r2SCAN gives Cu2Mn3O8 [C2/m] a calculated direct gap E_g^dir of 0.78 eV.
HSE06 gives AgMgGaSe3 [Cm] a calculated direct gap E_g^dir of 1.36 eV.
r²SCAN+U predicts that SrBiFeTiO6 [R3] has a calculated direct gap E_g^dir of 2.76 eV and a calculated E_g (with SOC) of 2.63 eV.
HSE06 gives Y3ScO6 [Ia-3] a calculated direct gap E_g^dir of 5.37 eV and a calculated E_g (with SOC) of 5.36 eV.
HSE06 gives Mg2Al2Te2S3 [P-3m1] a calculated direct gap E_g^dir of 3.65 eV and a calculated E_g (with SOC) of 2.69 eV.
r²SCANh gives BiInO4 [Cmmm] a calculated direct gap E_g^dir of 0.69 eV, a density of 8.15 g/cm^3 and an energy relative to competing phases of 31 meV per atom.
HSE06 predicts that YScO2(O2) [Cm] has a calculated direct gap E_g^dir of 5.62 eV.
HSE06 predicts that orthorhombic Y2TiO5 has a calculated direct gap E_g^dir of 5.39 eV, a density of 4.76 g/cm^3 and an energy relative to competing phases of -29 meV per atom.
r²SCANh predicts that Bi3SbO7 [P-1] has a calculated direct gap E_g^dir of 3.69 eV, a calculated E_g (with SOC) of 3.33 eV, a density of 8.70 g/cm^3 and an energy relative to competing phases of -9 meV per atom. In the lab, it shows a band gap of 2.71 eV (powder, UV-vis diffuse reflectance).
HSE06+D3 gives ZnIn2Te4 [I-4] a calculated direct gap E_g^dir of 1.83 eV, a calculated E_g (with SOC) of 1.51 eV, a density of 5.99 g/cm^3 and an energy relative to competing phases of -19 meV per atom. In experiments on ZnIn2Te4 (I-4), the smallest direct gap is 1.87 eV (reflectivity), the band gap is 1.4 eV (roughly, a direct gap, at an unstated temperature, by optical absorption) and the density is 5.82 g/cm³ (direct experimental density, not x-ray).
HSE06 predicts that Na2Sn2Se3 [I213] has a calculated direct gap E_g^dir of 1.30 eV and a calculated E_g (with SOC) of 1.05 eV.
HSE06 gives CaBeO2 [P3121] a calculated direct gap E_g^dir of 7.07 eV.
r²SCAN+U predicts that La4MgMo2O12 [R-3] has a calculated direct gap E_g^dir of 1.49 eV.
HSE06 gives cesium magnesium chloride [P63/mmc] a calculated direct gap E_g^dir of 6.80 eV. Experimentally, it has a band gap of 8.5 eV.
HSE06 gives CaCrF6 [R-3] a calculated direct gap E_g^dir of 3.38 eV and a density of 2.62 g/cm^3.
HSE06 gives lithium oxybromide [P63/mmc] a calculated direct gap E_g^dir of 3.15 eV.
HSE06 gives CaMnSi2O6 [C2/c] a calculated direct gap E_g^dir of 4.86 eV, a density of 3.52 g/cm^3 and an energy relative to competing phases of 10 meV per atom. Experiment gives CaMnSi2O6 (C2/c) a density of 3.56 g/cm³ (johannsenite).
r²SCANh gives RbCu2S3 [C2/m] a calculated direct gap E_g^dir of 1.31 eV, a calculated E_g (with SOC) of 1.30 eV, a density of 3.92 g/cm^3 and an energy relative to competing phases of 151 meV per atom.
HSE06 gives RbMnO4 [P21/c] a calculated direct gap E_g^dir of 3.28 eV.
HSE06 predicts that Sr2ZnTeO6 [C2/m] has a calculated direct gap E_g^dir of 3.46 eV. When it is measured, the band gap is 4.14 eV (powder, 298 K, diffuse reflectance).
HSE06 gives LaCd3(CN2)2F5 [Cm] a calculated direct gap E_g^dir of 3.56 eV, a density of 5.43 g/cm^3 and an energy relative to competing phases of 168 meV per atom.
HSE06 gives Au2I3Br [P-1] a calculated direct gap E_g^dir of 1.00 eV.
HSE06 gives strontium indate [Fd-3m] a calculated direct gap E_g^dir of 3.35 eV. Experiment gives SrIn2O4 (tunnel structure, Pnma) a band gap of 3.6 eV.
r²SCAN+rVV10 predicts that Rb2Na4Zn2O5 [P42/mnm] (no spin) has a calculated direct gap E_g^dir of 1.80 eV.
HSE06 gives V2Si2O7 [P-1] a calculated direct gap E_g^dir of 3.25 eV, a density of 3.80 g/cm^3 and an energy relative to competing phases of 61 meV per atom.
r²SCAN+rVV10 gives CaFe2O4-type CaV2O4 a calculated direct gap E_g^dir of 0.64 eV. As measured, it has an optical gap of 0.07 eV (calcium ferrite type, polycrystal, onset of interband conductivity, optical conductivity).
HSE06 predicts that CuSbSe [Pbcn] has a calculated direct gap E_g^dir of 0.55 eV.
r²SCANh gives ScInS3 [Cmc21] a calculated direct gap E_g^dir of 2.85 eV, a calculated E_g (with SOC) of 2.77 eV, a density of 3.539 g/cm^3 and an energy relative to competing phases of 41 meV per atom.
HSE06 gives rubidium thulium double tungstate [P-3m1] (remark: 4f levels left out) a calculated direct gap E_g^dir of 6.38 eV.
HSE06 gives NaGe2N3 [Cmc21] a calculated direct gap E_g^dir of 4.13 eV and a calculated E_g (with SOC) of 4.01 eV.
HSE06 gives CsCoAlF6 [Imma] a calculated direct gap E_g^dir of 5.18 eV, a density of 4.16 g/cm^3 and an energy relative to competing phases of -31 meV per atom.
HSE06 predicts that orthorhombic iron disilicide has a calculated direct gap E_g^dir of 1.69 eV. Experiment gives it a smallest direct gap of 0.85 eV (β, 298 K, optical measurements).